Simulation summary

At the r²SCAN level, Hf3VO8 [Cm] shows a total magnetic moment per atom of 0.1 μB per atom. According to r²SCAN, HfZrTi$_{2}$O$_{8}$ (hafnium zirconium titanium oxide) [No. 35] has an a-axis length of 6.674 Å, a unit-cell edge length b of 6.687 Å and a cell length c of 6.204 Å. According to SevenNet-0 (machine-learned potential), the (11$\bar{2}$0) surface of LaCu$_{2}$ intermetallic [No. 191] (film 4.3 angstroms in thickness) has an E$_{surf}$ of 1.0 J m-2. According to LDA, the (110) surface of thortveitite-type In$_{2}$Ge$_{2}$O$_{7}$ (film 10.5 angstroms in thickness) has an electron affinity χ of 6.2 eV. According to PBE, the (11$\bar{2}$0) surface of CdHgSeTe [No. 156] (film 4.6 angstroms in thickness) has a calculated VBM–CBM gap of 1.7 eV. According to LDA, a sheet of Cd2HgCl6 [C2/m] (1 layer) has a VBM depth below vacuum of 7.8 eV. According to PBE, NbSiC$_{2}$ [No. 8] has a mean atomic volume of 12 Å3/atom. According to PBEsol, the (10$\bar{1}$1) surface of Al$_{3}$Ni$_{2}$ intermetallic [No. 166] (film 9.5 angstroms in thickness) has a calculated VBM–CBM gap of 0.0 eV. According to PBE+D3, the (11-20) surface of HgIn [R-3m] (5.6 Å film) (remark: doubtful: it includes the strain energy of another functional's geometry) has an E$_{surf}$ of 0.5 J m-2. At the r2SCAN+D3(BJ) level, HgZn$_{5}$Se$_{6}$ (mercury zinc selenide) [No. 6] (remark: doubtful: it includes the strain energy of another functional's geometry) shows a formation energy from the elements of -0.7 eV per atom. At the LDA level, ordered Sn$_{0.5}$Ge$_{0.125}$Si$_{0.375}$ [No. 6] shows an electronic density of states near the Fermi level (within about 0.4 eV) of 0.114 states/eV per atom. According to PBE, the point defect Va$_\text{B}$ (q = 0) in AlB$_{2}$P$_{3}$ [No. 36] (periodic cell with 72 atoms) has a largest local magnetic moment (spin contribution) of 0.116 μ_B. According to PBE+D3(BJ), the point defect Va$_\text{Te}$ (q = 0) (site 4 of 9) in BiSb$_{5}$Te$_{9}$ [No. 1] (relative to the pure elements, supercell of 30 atoms) has a defect formation enthalpy ΔH$_{f}$ of 1.5 eV. At the PBE+D3(BJ) level, the (010) surface of ordered GaAs$_{0.6}$Sb$_{0.4}$ [No. 8] (film 4.2 angstroms in thickness) (remark: doubtful: it includes the strain energy of another functional's geometry) shows an E$_{surf}$ of 0.6 J m-2. According to MACE-MPA-0+D3(BJ) (machine-learned potential), BiSbS$_{3}$ [No. 12] has a mean atomic volume of 24 Å3/atom. According to PW91, the (11$\bar{2}$0) surface of wurtzite InN (film 5.3 angstroms in thickness) has a calculated VBM–CBM gap of 0.4 eV. In the lab, bulk InN (wurtzite, P63mc) shows a band gap of 0.7 eV (298 K, approximate). At the r²SCAN level, a neutral Ge vacancy in Ge3Si3N8 [R3] (28-atom cell) shows a net magnetic moment of the simulation cell (spin only) of 4 μ_B and a largest local magnetic moment (spin contribution) of 0.569 μ_B. At the HSE03 level, NaMgAs (sodium magnesium arsenide) [No. 129] shows a calculated VBM–CBM gap of 1.5 eV. According to PET-OMat-S (machine-learned potential), the point defect Cu_Cd in alpha-cadmium(II) sulfate (sublattice concentration 1/4) has a ΔE$_{sub}$ of 2.3 eV. At the PBE level, In$_{5}$GaN$_{6}$ (indium gallium nitride) [No. 8] shows a calculated VBM–CBM gap of 0.0 eV. At the PBE+D3(BJ) level, the (100) surface of Li$_{2}$GeO$_{3}$ [No. 36] (film 9.7 angstroms in thickness) shows a VBM depth below vacuum of 6.0 eV. At the WC level, ordered PbSe$_{0.25}$S$_{0.75}$ [No. 221] shows a mean atomic volume of 27 Å3/atom. At the EAM (force field) level, FeCoNi intermetallic [No. 44] (remark: without LO-TO splitting) shows a highest optical phonon frequency at Γ of 265 cm-1. According to PBE, Mg2InAl3O8 [Cm] has a calculated VBM–CBM gap of 2.9 eV. According to PBE, the point defect Ir$_\text{i}$ (q = 0) in IrPtSi$_{2}$ (iridium platinum silicide) [No. 11] (periodic cell with 32 atoms) has a max. displacement of host atoms of 0.337 Å. At the PBE level, the (110) surface of fcc Ca (film 5.8 angstroms in thickness) shows an E$_{surf}$ of 0.5 J m-2. According to PBEsol, TaMoGe₂Si₂(100) [No. 12] (d_slab = 12.2 Å) has a mean nearest-neighbour distance of 2.613 Å, a film thickness measured between the outermost atomic centers of 10.81 Å and a closest atom–atom distance of 2.523 Å. At the HSE03 level, a two-dimensional crystal of BN [No. 187] (3 layers thick) shows a calculated VBM–CBM gap of 5.5 eV. In the lab, BN (P-6m2) shows an optical gap of 5.83 eV (film, 1 layer, UV-vis absorption). At the HSE06@PBE level, a two-dimensional crystal of MoSeTe [No. 164] (2 layers thick) shows a calculated direct band gap of 1.925 eV. At the PBE level, the (110) surface of chalcopyrite CuGaSe$_{2}$ (film 12.0 angstroms in thickness) shows a mean nearest-neighbour distance of 2.412 Å, a film thickness measured between the outermost atomic centers of 10.78 Å and a closest atom–atom distance of 2.346 Å. According to PET-OMat-S (machine-learned potential), Ir$_{3}$PtAg$_{4}$ intermetallic [No. 187] has a bulk modulus of 183 GPa. According to PBE, the point defect Va$_\text{Te}$ (q = 0) in Te [No. 221] (relative to the pure elements, supercell of 32 atoms) has a defect formation enthalpy ΔH$_{f}$ of 0.3 eV. In the lab, Te (P3121) shows a vacancy formation energy of 0.8 eV (single crystal, approximate, from quenched-in acceptor concentration attributed to vacancies, quenching).